Computed values

scandium titanium zinc carbide (Sc2TiZnC) [No. 123] / TASK / theoretical energy gap 0.00 eV
HfPdZn4 intermetallic [No. 191] / r2SCAN / density of states within about 0.2 eV of the Fermi energy 0.266 states/eV per atom / directionally averaged bare plasma frequency 4.731 eV / bare in-plane plasma frequency ω_p,ab 4.438 eV / intraband plasma energy for polarisation parallel to the c axis 5.267 eV / ⟨ρλ⟩ (orientational average) 16.65 10⁻¹⁶ Ω m² / product of resistivity and electron mean free path in the ab plane 18.69 10⁻¹⁶ Ω m²
cesium gold copper arsenide (Cs4AuCuAs2) [No. 12] / r2SCAN+rVV10 / electron band mass 0.39 m_0
NbAuAl2 intermetallic [No. 123], biaxially strained by -2% in the (100) plane / r2SCAN / cell volume per atom 15.8 Å3/atom
Pt2CuAl2 intermetallic [No. 156] / PET-OMat-S (machine-learned potential) / B_0 149 GPa
indium silicide (InSi2) [No. 166] / LDA / cell volume per atom 20.3 Å3/atom
BaAu2In2 [I4/mmm] / r2SCAN / mass per unit volume 9.637 g/cm3 / mean nearest-neighbour distance 2.977 Å / unit-cell edge length a 4.660 Å / c 12.08 Å / mean distance between the indium site and the 4 closest atoms 2.832 Å
lanthanum iron oxide (La3FeO) [No. 221] / LDA+U / density of states within about 0.4 eV of the Fermi energy 1.136 states/eV per atom / electron spin polarization in an energy window around E_F -26.08 % / maximum spin magnetic moment on a single atom 3.543 μ_B
barium magnesium tin nitride (BaMg3SnN4) [No. 8] / PET-OMat-S (machine-learned potential) / formation energy per atom -0.60 eV atom⁻¹
As2NaO7Y [No. 5] / r2SCAN / mean distance between the yttrium site and the 6 closest atoms 2.244 Å
AsGaInP [No. 160] / PBEsol / formation energy per atom -0.24 eV atom⁻¹
TiCo2Al2 intermetallic [No. 139], pressurized to 4 GPa / r2SCAN (remark: doubtful; without LO-TO splitting) / maximum zone-center phonon frequency (no LO-TO splitting) 343 cm^-1
rhodium silicide (Rh3Si) [No. 123] / LDA (remark: doubtful) / cell volume per atom 12.9 Å3/atom
Mn2AlPd9 [P-3m1] / BEEF-vdW / theoretical energy gap 0.00 eV
nickel scandium germanide (Ni2ScGe2) [No. 139] / PBEsol / product of resistivity and electron mean free path in the ab plane 11.43 10⁻¹⁶ Ω m² / ρλ along the c-axis 6.746 10⁻¹⁶ Ω m² / ν_VRH 0.354 / polycrystalline longitudinal elastic wave velocity v_l 5.289 km/s / transverse acoustic velocity v_T in polycrystalline form 2.514 km/s / Debye temperature from elastic constants 344.2 K
AsCdPPb [No. 160] / HSE06 / density of states within about 0.2 eV of the Fermi energy 0.050 states/eV per atom
LaRuIrGa2 [I-4m2] / PBEsol+DMFT / largest lasting magnetic moment of any d shell in the paramagnetic regime 0.071 μ_B / largest instantaneous d-shell magnetic moment 1.472 μ_B / quasiparticle mass enhancement 1.055
RhAsSe [P213], at 20 GPa / DD-RSH-CAM / theoretical energy gap 1.57 eV
tungsten vanadium nitride (WVN) [No. 12] / r2SCAN / intrinsic resistivity at 300 K 50.7 μΩ cm
AlGa2Ge2IrSc3 [No. 38] / LDA (remark: doubtful: it includes the strain energy of another functional's geometry) / formation energy per atom -0.87 eV atom⁻¹
CsFH2Sr [No. 123], pressurized to 1.5 GPa / HSE06 / theoretical energy gap 3.71 eV
calcium aluminum nitride (Ca3AlN3) [No. 123], uniaxial [001] strain of +2%, laterally clamped / PET-OMAD-S (machine-learned potential) (remark: without LO-TO splitting) / maximum zone-center phonon frequency (no LO-TO splitting) 924 cm^-1
Pd4Au3Al intermetallic [No. 139] / HSE06 / theoretical energy gap 0.00 eV
BiI2PSe2 [No. 6] / PBEsol+D3 / formation energy per atom -0.37 eV atom⁻¹
ZrCoNiZn [F-43m] / rSCAN / density of states within about 0.2 eV of the Fermi energy 0.810 states/eV per atom / ⟨v_F⟩ 3.179 10⁵ m/s
FeRh2In intermetallic [No. 123] / LDA / net magnetization 1.04 μB per atom
Cd3Zn4Se7 [R3] / r2SCAN (remark: without LO-TO splitting) / maximum zone-center phonon frequency (no LO-TO splitting) 212 cm^-1
sodium lithium thallium iodide (Na2LiTlI4) [No. 65] / r2SCAN / average electronic part of the relative permittivity 3.891 / zero-frequency electronic refractive index (directional average) 1.973
sulfur dioxide [No. 4] / HSE06+D3 / lowest ω_opt(Γ) (< 0 if imaginary) 52.51 cm^-1
roquesite (copper indium sulfide), pressurized to 4.5 GPa / PBEsol / cell volume per atom 19.7 Å3/atom [experiment: CuInS2 (I-42d) at ambient pressure: volume = 21.20 Å³/atom (diffraction)]
thallium iridium telluride (TlIrTe2) [No. 164] / SG4 / B_0 57 GPa
NbGaBr6 [R-3] / PBEsol / lowest ω_opt(Γ) (< 0 if imaginary) 26.79 cm^-1